Simulation summary

- 2H-silicon carbide, P = 5 GPa: GW (G₀W₀@PBE) calculated minimum direct energy gap 5.011 eV [measured: SiC (3C, F-43m) at ambient pressure: smallest direct gap 5.8 eV (X5v-X1c critical point transition, assigned with band calculation, reflectivity)]
- InAlPSb (space group R3m): r2SCAN0 calculated minimum direct energy gap 1.516 eV
- HfSSe, 2D form, in the PtSSe lattice: DFT-r2SCAN calculated minimum direct energy gap 1.869 eV
- cubic barium titanate: DFT (LDA) calculated minimum direct energy gap 1.804 eV [measured: band gap 3.41 eV (thermal gap from high-temperature equilibrium conductivity (above 600 C), conductivity minimum vs PO2)]
- ordered ZnS<sub>0.5</sub>Se<sub>0.5</sub> (space group P3m1), (0001) in-plane biaxial strain of +3%, no out-of-plane cell relaxation: SCAN calculated minimum direct energy gap 1.693 eV
- HfZrO4 (space group Cmmm), +4.5% shear strain between [100] and [010]: HSE06@PBE calculated minimum direct energy gap 5.553 eV
- titanium dioxide (TiO<sub>2</sub>) (space group P4<sub>2</sub>/mnm), in the HfO<sub>2</sub> lattice: DFT (LDA) calculated minimum direct energy gap 1.549 eV [measured: unstrained TiO2 (rutile, P42/mnm): smallest direct gap 3.2 eV]
- wurtzite zinc sulfide (space group P6<sub>3</sub>mc): HSE06@PBE calculated minimum direct energy gap 3.214 eV [measured: band gap 3.91 eV (2H, 2 K, gap at Gamma)]
- Y<sub>2</sub>Sc<sub>3</sub>InN<sub>6</sub> (yttrium scandium indium nitride) (space group Cm): SCAN calculated minimum direct energy gap 1.260 eV
- Pb<sub>2</sub>SnHfO<sub>6</sub> (lead tin hafnium oxide) (space group P4/mmm): DFT-PBE calculated minimum direct energy gap 2.495 eV
- aluminum niobate (AlNbO<sub>4</sub>) (space group P-4m2), in the ScNbO<sub>4</sub> lattice: WC calculated minimum direct energy gap 1.823 eV
- tetragonal PbTiO3 (space group P4mm): GW (G₀W₀@PBE) calculated minimum direct energy gap 3.790 eV
- ordered W<sub>0.5</sub>Mo<sub>0.5</sub>O<sub>3</sub> (space group Cmmm): DFT-PBEsol calculated minimum direct energy gap 0.227 eV
- TaSbO<sub>5</sub> (space group Pm): HSE06@PBE calculated minimum direct energy gap 3.352 eV
- Li2TaNbO6 (space group P4/m): HSE06@PBE calculated minimum direct energy gap 4.269 eV
- HfGe2SiO8 (space group Cmm2): DFT-PBE calculated minimum direct energy gap 2.568 eV
- wurtzite GaSb (space group P63mc), at 3 GPa: DFT-r2SCAN calculated minimum direct energy gap 0.518 eV [measured: GaSb (P63mc): band gap 0.84 eV (nanostructure, monochromated valence EELS onset)]
- cubic Ag2O (space group Pn-3m): DFT-HSE06 calculated minimum direct energy gap 1.239 eV [measured: band gap 1.4 eV (direct, approximate)]
- CuGaSiO4 (space group C2/m): AM05 calculated minimum direct energy gap 0.209 eV
- cubic calcium fluoride, uniaxial [110] strain of +1.5%: GW (G₀W₀@PBE) calculated minimum direct energy gap 10.77 eV [measured: unstrained CaF2 (Fm-3m): smallest direct gap 12.1 eV (far-UV reflectance)]
- Tl<sub>6</sub>TeO<sub>6</sub> (space group R-3): DFT-PBEsol calculated minimum direct energy gap 1.536 eV
- cubic CsPbF3 (space group Pm-3m), +1.5% biaxial strain in the (001) plane, other dimensions held: HSE06@PBE calculated minimum direct energy gap 4.091 eV
- Cd3Mg2S5 (space group R3m): PBE+SOC calculated minimum direct energy gap 1.734 eV
- ordered Ge<sub>0.125</sub>Si<sub>0.875</sub> (space group P-43m): GW (G₀W₀@PBE) calculated minimum direct energy gap 0.904 eV
- alpha-sodium metavanadate: DFT-PBE calculated minimum direct energy gap 3.245 eV [measured: band gap 3.1 eV (powder, 295 K, diffuse reflectance)]
- ordered Ga<sub>1.5</sub>Al<sub>0.5</sub>O<sub>3</sub> (space group Cm), +4.5% shear deformation between [100] and [010]: HSE06@PBE calculated minimum direct energy gap 4.169 eV [measured: Ga1.5Al0.5O3 (alloy, monoclinic beta, C2/m): band gap 5.15 eV (film, XPS energy loss onset)]
- Cd<sub>3</sub>ZnS<sub>2</sub>Se<sub>2</sub> (space group Pm), under uniaxial strain of +1.5% in the [010] direction, other dimensions fixed: DFT-PBE calculated minimum direct energy gap 0.617 eV
- Zn<sub>2</sub>SnGeO<sub>6</sub> (space group R3): PBE0 calculated minimum direct energy gap 3.932 eV
- KNa2BN2 (space group I4/mmm): HSE06@PBE calculated minimum direct energy gap 3.805 eV
- Li3PbGaTe4 (space group P-43m): DFT-HSE06 calculated minimum direct energy gap 1.153 eV
- cubic perovskite RbMgF3 (space group Pm-3m): GW (G₀W₀@PBE) calculated minimum direct energy gap 11.02 eV
- ordered Sn<sub>0.2</sub>Si<sub>0.8</sub>C (space group I-4m2), biaxially strained by -1.5% in the (001) plane: DFT-PBE calculated minimum direct energy gap 1.266 eV